DFT results

Compound  Space group  Case  lab value  Functional  Result
V  Im-3m  -  a = 3.04 Å (bcc, 298 K), density = 6 g/cm³ (cubic)  DFT (PBEsol)  lattice constant a 2.959 Å; density 6.532 g/cm³; mean distance to the nearest neighbour 2.562 Å; mean distance from V to its 8 nearest neighbours 2.562 Å
B$_{2}$AsSb  R3m  uniaxially strained by -0.75% along [0001]  -  DFT (PBEsol)  lattice constant a 3.543 Å; lattice constant c 17.24 Å; density 5.800 g/cm³; mean distance to the nearest neighbour 2.107 Å; shortest distance from B to its first shell of neighbours 2.043 Å; longest distance from B to its first shell of neighbours 2.257 Å
zincblende cadmium sulfide  F$\bar{4}$3m  uniaxially strained by +1.2% along [111]  unstrained CdS (cubic, F-43m): density = 4.83 g/cm³ (298 K); unstrained CdS (zincblende, F-43m): a = 5.82 Å (synthetic)  DFT (PBEsol)  lattice constant a 5.842 Å; density 4.814 g/cm³; mean distance to the nearest neighbour 2.529 Å; shortest distance from S to its first shell of neighbours 2.529 Å; longest distance from S to its first shell of neighbours 2.533 Å; mean transverse strain -0.372 %
kotulskite (PdTe)  P63/mmc  -  a = 4.152, c = 5.671 Å (NiAs-type hexagonal, powder X-ray diffraction), density = 9.18 g/cm³ (kotulskite, nickeline type)  DFT (PBEsol)  lattice constant a 4.160 Å; lattice constant c 5.611 Å; density 9.244 g/cm³; mean distance to the nearest neighbour 2.781 Å
hafnium tantalum carbide (Hf$_{2}$TaC$_{3}$)  P$\bar{3}$m1  -  -  DFT (PBEsol)  lattice constant a 3.213 Å; lattice constant c 7.883 Å; density 13.52 g/cm³; mean distance to the nearest neighbour 2.260 Å
Ti$_{4}$Al$_{2}$CN  P$\bar{3}$m1  -  Ti2AlC0.5N0.5 (alloy, 211 MAX phase, P63/mmc): density = 4.2 g/cm³  r2SCAN meta-GGA  lattice constant a 3.019 Å; lattice constant c 13.64 Å; density 4.188 g/cm³; mean distance to the nearest neighbour 2.276 Å
B11 TiAg  P4/nmm  -  a = 2.903 Å  DFT (PBEsol)  lattice constant a 2.867 Å; lattice constant c 8.078 Å; density 7.787 g/cm³; mean distance to the nearest neighbour 2.815 Å; shortest distance from Ag to its first shell of neighbours 2.867 Å; longest distance from Ag to its first shell of neighbours 2.899 Å
aluminum antimonide (AlSb)  -  -  a = 6.14 Å (cubic), density = 4.28 g/cm³  DFT (PBEsol)  lattice constant a 6.157 Å; density 4.232 g/cm³; mean distance to the nearest neighbour 2.666 Å
germanium carbide (GeC)  R$\bar{3}$m  -  -  DFT (PBEsol)  lattice constant a 3.221 Å; lattice constant c 16.37 Å; density 5.734 g/cm³; mean distance to the nearest neighbour 1.778 Å; shortest distance from Ge to its first shell of neighbours 1.995 Å; longest distance from Ge to its first shell of neighbours 1.995 Å
Nb2AlC MAX phase  P63/mmc  +3.6% uniaxial strain along [0001]  unstrained Nb2AlC (MAX phase, P63/mmc): a = 3.1, c = 13.8 Å; unstrained Nb2AlC (P63/mmc): density = 6.5 g/cm³ (theoretical density from lattice parameters)  DFT (PBEsol)  lattice constant a 3.063 Å; lattice constant c 14.34 Å; density 6.407 g/cm³; mean distance to the nearest neighbour 2.360 Å; shortest distance from C to its first shell of neighbours 2.173 Å; longest distance from C to its first shell of neighbours 2.173 Å
zincblende boron phosphide  F$\bar{4}$3m  -  a = 4.537 Å (zinc blende), density = 2.97 g/cm³ (cubic, theoretical density)  DFT (PBEsol)  lattice constant a 4.521 Å; density 3.003 g/cm³; mean distance to the nearest neighbour 1.958 Å; mean distance from B to its 4 nearest neighbours 1.958 Å
rhombohedral lanthanum aluminate  -  -  a = 3.79 Å (pseudo-cubic perovskite, single crystal, pseudo-cubic lattice parameter), density = 6.51 g/cm³ (rhombohedral perovskite)  DFT (PBEsol)  lattice constant a 5.353 Å; lattice constant c 13.04 Å; density 6.583 g/cm³; mean distance to the nearest neighbour 2.016 Å
fluorite-type AuIn$_{2}$  -  -  a = 6.51 Å (CaF2 type), density = 10.3 g/cm³  DFT (PBEsol)  lattice constant a 6.545 Å; density 10.11 g/cm³; mean distance to the nearest neighbour 2.834 Å
zincblende beryllium sulfide  -  uniaxially strained by +0.8% along [111]  unstrained BeS (cubic, F-43m): density = 2.36 g/cm³ (298 K); unstrained BeS (sphalerite, F-43m): a = 4.865 Å (298 K)  DFT (PBEsol)  lattice constant a 4.859 Å; density 2.378 g/cm³; mean distance to the nearest neighbour 2.102 Å; shortest distance from Be to its first shell of neighbours 2.102 Å; longest distance from Be to its first shell of neighbours 2.111 Å; mean transverse strain -0.135 %
rocksalt hafnium carbide  -  -  a = 4.636 Å (X-ray diffraction), density = 12.7 g/cm³ (ceramic, 298 K)  DFT (PBEsol)  lattice constant a 4.607 Å; density 12.94 g/cm³; mean distance to the nearest neighbour 2.303 Å; mean distance from Hf to its 6 nearest neighbours 2.303 Å
AlB2-type ZrB2  P6/mmm  -  a = 3.17 Å (AlB2 type), density = 6.08 g/cm³  r2SCAN meta-GGA  lattice constant a 3.168 Å; lattice constant c 3.551 Å; density 6.071 g/cm³; mean distance to the nearest neighbour 2.069 Å
ordered Mg$_{0.5}$Zn$_{0.5}$O  R$\bar{3}$m  -  -  DFT (PBEsol)  lattice constant a 3.007 Å; lattice constant c 14.62 Å; density 5.295 g/cm³; mean distance to the nearest neighbour 2.111 Å; shortest distance from Zn to its first shell of neighbours 2.141 Å; longest distance from Zn to its first shell of neighbours 2.141 Å
zinc oxide (ZnO)  -  (0001)-plane biaxial strain: +2.4%  unstrained ZnO (zincite, P63mc): a = 3.25, c = 5.19 Å, density = 5.6 g/cm³ (synthetic)  DFT (PBEsol)  lattice constant a 3.315 Å; lattice constant c 5.094 Å; density 5.574 g/cm³; mean distance to the nearest neighbour 1.992 Å; shortest distance from O to its first shell of neighbours 1.992 Å; longest distance from O to its first shell of neighbours 1.996 Å
calcium zinc antimonide (CaZn$_{2}$Sb$_{2}$)  P$\bar{3}$m1  -  a = 4.434, c = 7.449 Å (trigonal CaAl2Si2 type, 173 K, single crystal x-ray diffraction)  r2SCAN meta-GGA  lattice constant a 4.441 Å; lattice constant c 7.463 Å; density 5.398 g/cm³; mean distance to the nearest neighbour 2.794 Å
TaNb2CN2  P-6m2  -  -  DFT (PBEsol)  lattice constant a 2.962 Å; lattice constant c 8.560 Å; density 10.39 g/cm³; mean distance to the nearest neighbour 2.211 Å
GaAl$_{2}$AsSb$_{2}$  I$\bar{4}$m2  -  -  DFT (PBEsol)  lattice constant a 4.245 Å; lattice constant c 17.88 Å; density 4.558 g/cm³; mean distance to the nearest neighbour 2.570 Å
O3-NaRhO2  R-3m  -4.5% biaxial strain in the (0001) plane  unstrained NaRhO2 (R-3m): a = 3.097, c = 15.527 Å (diffraction)  DFT (PBEsol)  lattice constant a 2.981 Å; lattice constant c 15.92 Å; density 6.417 g/cm³; mean distance to the nearest neighbour 2.109 Å; shortest distance from O to its first shell of neighbours 2.036 Å; longest distance from O to its first shell of neighbours 2.036 Å
B2 cobalt aluminide  -  at 3 GPa  CoAl (β, cP2, Pm-3m) at ambient pressure: a = 2.87 Å; CoAl (Pm-3m) at ambient pressure: density = 6.04 g/cm³  DFT (PBEsol)  lattice constant a 2.808 Å; density 6.443 g/cm³; mean distance to the nearest neighbour 2.432 Å; shortest distance from Al to its first shell of neighbours 2.432 Å; longest distance from Al to its first shell of neighbours 2.432 Å; change in volume -1.448 %
yttrium copper arsenide (YCuAs$_{2}$)  P4/nmm  -  a = 3.888, c = 9.881 Å (293 K, diffraction)  DFT (PBEsol)  lattice constant a 3.867 Å; lattice constant c 9.697 Å; density 6.925 g/cm³; mean distance to the nearest neighbour 2.650 Å